{"formula": "monoclinic Ca2N2Cl", "sg": "C2/c", "xc": "SG4", "remark": "doubtful: it includes the strain energy of another functional's geometry", "ΔE_f [eV/atom]": -1.2}
{"formula": "cubic BaF2", "sg": "Fm-3m", "xc": "HSE06", "frequency of the highest optical mode at Γ in the computed cell [cm-1]": 316.4}
{"formula": "trigonal ZrTi2Pt3Si3", "sg": "P3m1", "xc": "SCAN+rVV10", "volume per atom [Å³/atom]": 17}
{"formula": "trigonal GaAl3N3As", "sg": "P3m1", "xc": "PET-OMAD-S (machine-learned potential)", "lowest optical-branch frequency at the BZ center (negative for an imaginary mode) [cm-1]": 82.54}
{"formula": "trigonal HgZn2S2Te", "sg": "P3m1", "xc": "PET-OMat-S (machine-learned potential)", "compression modulus [GPa]": 50}
{"formula": "Mg4CuGa", "sg": "I422", "case": "-3% biaxial strain in the (100) plane", "xc": "PBEsol", "remark": "doubtful", "strain energy per atom [meV per atom]": 6.122}
{"formula": "monoclinic AlIn3NP3", "sg": "Cm", "xc": "PBE0", "calculated lowest direct bandgap [eV]": 1.106}
{"formula": "LaRhGe", "sg": "P4/nmm", "xc": "r2SCAN", "volume per atom [Å³/atom]": 22}
{"formula": "α-SnS", "case": "at p = 4.5 GPa", "observed": "SnS (alpha-SnS, orthorhombic Pnma) at ambient pressure: smallest direct gap = 1.3 eV (single crystal, 300 K, spectroscopic ellipsometry)", "xc": "HSE06", "calculated lowest direct bandgap [eV]": 1.129}
{"formula": "Ge2Si", "sg": "I41/amd", "case": "+1% biaxial strain in the (110) plane", "xc": "PBEsol", "volume per atom [Å³/atom]": 22}
{"formula": "CuAu-ordered CuInS2", "case": "biaxially strained by +1% in the (001) plane, cell otherwise fixed", "observed": "unstrained CuInS2 (I-42d): band gap = 1.55 eV (bulk)", "xc": "HSE06", "calculated lowest direct bandgap [eV]": 1.141, "strain energy per atom [meV per atom]": 2.019, "average in-plane stress (σ_xx + σ_yy)/2 (tensile > 0) [GPa]": 1.470}
{"formula": "trigonal SrRu2O6", "sg": "P-31m", "case": "-3% isotropic strain within the (0001) plane", "xc": "HSE06", "volume per atom [Å³/atom]": 13}
{"formula": "rhombohedral HfSH2", "sg": "R3m", "xc": "PET-OMAD-S (machine-learned potential)", "lowest optical-branch frequency at the BZ center (negative for an imaginary mode) [cm-1]": 274.7}
{"formula": "ZrTiSi", "sg": "P4/nmm", "xc": "mBEEF", "density of electronic states g(E) within roughly 0.2 eV on either side of the Fermi level [states/eV per atom]": 0.823}
{"formula": "rutile GeO2", "sg": "P42/mnm", "case": "+3% shear strain between [001] and [110]", "observed": "unstrained GeO2 (rutile, P42/mnm): highest zone-centre phonon = 870 cm⁻¹ (single crystal, B2g, Raman)", "xc": "PBEsol", "remark": "without LO-TO splitting", "highest optical phonon frequency at Γ [cm-1]": 818}
{"formula": "orthorhombic Zr2TiSiO8", "sg": "Imm2", "xc": "HSE06", "calculated bandgap energy [eV]": 4.0}
{"formula": "tetragonal TiNb2Si2", "sg": "P4/mbm", "xc": "r2SCAN", "density of electronic states g(E) within roughly 0.4 eV on either side of the Fermi level [states/eV per atom]": 0.340}
{"formula": "tetragonal CdAg", "sg": "I41/amd", "case": "keeping the AuAg lattice", "xc": "WC", "density of electronic states g(E) within roughly 0.2 eV on either side of the Fermi level [states/eV per atom]": 0.279, "avg. Fermi velocity v_F [10⁵ m/s]": 13.47}
{"formula": "orthorhombic MnCuPtAu", "sg": "Pmmm", "case": "keeping the MnIrPtAu lattice", "xc": "OFR2", "magnetic moment per atom [μB per atom]": 0.0}
{"formula": "monoclinic ZnCdInPN4", "sg": "Pc", "xc": "PET-OMat-S (machine-learned potential)", "ΔE_f [eV/atom]": -0.2}
{"formula": "trigonal BaHfV2O8", "sg": "P-3m1", "xc": "PBEsol+U", "calculated lowest direct bandgap [eV]": 3.214}
{"formula": "tetragonal Sc3Rh2Zn", "sg": "P4/mmm", "xc": "MACE-MPA-0 (machine-learned potential)", "polycrystalline shear modulus in the Voigt-Reuss-Hill approximation [GPa]": 44.33, "Young's modulus (Voigt–Reuss–Hill average) [GPa]": 115.4, "C11 [GPa]": 150.5, "C12 [GPa]": 78.42, "C13 [GPa]": 68.89, "C33 [GPa]": 138.1}
{"formula": "In5NAs4", "sg": "Imm2", "xc": "r2SCAN", "volume per atom [Å³/atom]": 25}
{"formula": "tetragonal ScSnTe", "sg": "P4/nmm", "case": "-0.5% isotropic strain within the (001) plane", "xc": "PBEsol", "(001) out-of-plane strain [%]": 0.305}